Computed values

Formula, Symmetry, System, Method, Result, measured
BaCu₂As₂, "P4/nmm, no. 129", -, r2SCAN, lattice constant a 4.436 angstrom; cell length c 10.12 angstrom; theoretical density 6.914 g/cm^3; mean nearest-neighbor separation 2.695 angstrom; minimum first-shell distance around Cu 2.514 angstrom; distance from copper to the furthest atom in its first coordination sphere 2.592 angstrom, -
CsRb₂InBr₃Cl, "Pm, no. 6", +1.6% (001) biaxial strain, r2SCAN, lattice constant a 8.516 angstrom; b-axis length 4.972 angstrom; cell length c 8.290 angstrom; theoretical density 3.481 g/cm^3; mean nearest-neighbor separation 3.329 angstrom; minimum first-shell distance around Cl 3.252 angstrom, -
CdI2-type SnSe₂, -, -, r²SCAN+D3(BJ), lattice constant a 3.825 angstrom; cell length c 6.228 angstrom; theoretical density 5.823 g/cm^3; mean nearest-neighbor separation 2.711 angstrom; minimum first-shell distance around Se 2.711 angstrom; distance from selenium to the furthest atom in its first coordination sphere 2.711 angstrom, "a = 3.807, c = 6.128 Å (diffraction), density = 6.01 g/cm³ (trigonal)"
Ta4Pt, Fmmm, -, r2SCAN, lattice constant a 3.579 angstrom; b-axis length 4.386 angstrom; cell length c 22.19 angstrom; theoretical density 17.52 g/cm^3; mean nearest-neighbor separation 2.783 angstrom; mean Ta–neighbor distance (14 nearest neighbors) 3.040 angstrom, -
BeCd₂ZnTe₄, "R3m, no. 160", +1% (0001) biaxial strain, HSE06, lattice constant a 4.435 angstrom; cell length c 43.38 angstrom; theoretical density 5.458 g/cm^3; mean nearest-neighbor separation 2.633 angstrom; minimum first-shell distance around Be 2.419 angstrom; distance from beryllium to the furthest atom in its first coordination sphere 2.650 angstrom, -
Ga₅N₂As₃, "Imm2, no. 44", -, r2SCAN, lattice constant a 3.678 angstrom; b-axis length 18.38 angstrom; cell length c 5.166 angstrom; theoretical density 5.720 g/cm^3; mean nearest-neighbor separation 2.122 angstrom, -
rhombohedral Ni₃C, -, under uniaxial strain of +2% in the [11-20] direction, r2SCAN, lattice constant a 4.544 angstrom; cell length c 12.74 angstrom; theoretical density 8.108 g/cm^3; mean nearest-neighbor separation 1.865 angstrom; minimum first-shell distance around Ni 1.864 angstrom; distance from nickel to the furthest atom in its first coordination sphere 1.877 angstrom, "unstrained Ni3C (trigonal, R-3c): a = 4.583, c = 12.99 Å, density = 7.957 g/cm³"
BiSbTe₃, "P2₁/m, no. 11", -, PBEsol, lattice constant a 7.372 angstrom; b-axis length 4.278 angstrom; cell length c 11.17 angstrom; theoretical density 6.845 g/cm^3; mean nearest-neighbor separation 3.019 angstrom; β (conventional cell) 100.7 °, -
MgPt2In, Pmm2, -, r2SCAN, lattice constant a 2.966 angstrom; b-axis length 4.713 angstrom; cell length c 4.774 angstrom; theoretical density 13.17 g/cm^3; mean nearest-neighbor separation 2.784 angstrom, -
Co₃IrGeSi₃, "R3, no. 146", -, r2SCAN, lattice constant a 6.379 angstrom; cell length c 7.921 angstrom; theoretical density 9.386 g/cm^3; mean nearest-neighbor separation 2.340 angstrom, -
Y₄NS₃, "Cmmm, no. 65", -, r2SCAN, lattice constant a 7.724 angstrom; b-axis length 10.79 angstrom; cell length c 3.758 angstrom; theoretical density 4.940 g/cm^3; mean nearest-neighbor separation 2.590 angstrom, -
TiNbMoAl5, P4/mmm, -, r2SCAN, lattice constant a 3.916 angstrom; cell length c 8.222 angstrom; theoretical density 4.895 g/cm^3; mean nearest-neighbor separation 2.769 angstrom, -
CuIn4AlSe8, P-42m, -, r2SCAN, lattice constant a 5.834 angstrom; cell length c 11.31 angstrom; theoretical density 5.094 g/cm^3; mean nearest-neighbor separation 2.461 angstrom, -
Zr2TiS3Se3, R3, -, r²SCAN+rVV10, lattice constant a 6.328 angstrom; cell length c 17.96 angstrom; theoretical density 4.507 g/cm^3; mean nearest-neighbor separation 2.515 angstrom, -
AgCdInSe3, Cm, -, r2SCAN, lattice constant a 14.29 angstrom; b-axis length 4.289 angstrom; cell length c 6.157 angstrom; theoretical density 5.577 g/cm^3; mean nearest-neighbor separation 2.603 angstrom; β (conventional cell) 115.5 °, -
Y2HfZn3, C2/m, -, r2SCAN, lattice constant a 8.480 angstrom; b-axis length 4.894 angstrom; cell length c 6.011 angstrom; theoretical density 7.354 g/cm^3; mean nearest-neighbor separation 2.940 angstrom; mean Hf–neighbor distance (8 nearest neighbors) 2.993 angstrom, -